crystal & space group & case & method & result & measured \\
\hline
ordered Zr0.5Ti0.5PdSi2 & Pm & -1% (100) biaxial strain & SCAN & mean density of states in a window of roughly ±0.2 eV centred on EF 0.280 states/eV per atom & - \\
WC-type MoN & P-6m2 & - & r2SCAN & mean density of states in a window of roughly ±0.2 eV centred on EF 0.532 states/eV per atom; avg. Fermi velocity vF 6.461 10⁵ m/s; G_Hill 178.5 GPa; modulus of elasticity (Hill average) 461.4 GPa; elastic constant C11 634.6 GPa; elastic constant C12 185.6 GPa & MoN (P63mc): shear modulus = 190 GPa (ultrasonic sound velocities) \\
ordered ZrS1.5Te0.5 & P3m1 & - & LDA & mean density of states in a window of roughly ±0.2 eV centred on EF 0.448 states/eV per atom & - \\
ReSSe & P-3m1 & - & LDA & mean density of states in a window of roughly ±0.2 eV centred on EF 0.627 states/eV per atom; G_Hill 34.00 GPa; modulus of elasticity (Hill average) 86.45 GPa; elastic constant C11 153.4 GPa; elastic constant C12 4.28 GPa; elastic constant C13 47.32 GPa & - \\
AuPd & R-3m & +0.5% (0001) biaxial strain & PBE & mean density of states in a window of roughly ±0.2 eV centred on EF 0.638 states/eV per atom; avg. Fermi velocity vF 5.147 10⁵ m/s & - \\
In2Cd & Fm-3m & - & BLYP+SOC & mean density of states in a window of roughly ±0.2 eV centred on EF 0.459 states/eV per atom & - \\
RuRh2Ni & P3m1 & - & PBE & mean density of states in a window of roughly ±0.2 eV centred on EF 1.439 states/eV per atom; avg. Fermi velocity vF 3.116 10⁵ m/s & - \\
AgO2 & Cmcm & - & r²SCAN+rVV10 & mean density of states in a window of roughly ±0.2 eV centred on EF 0.638 states/eV per atom & - \\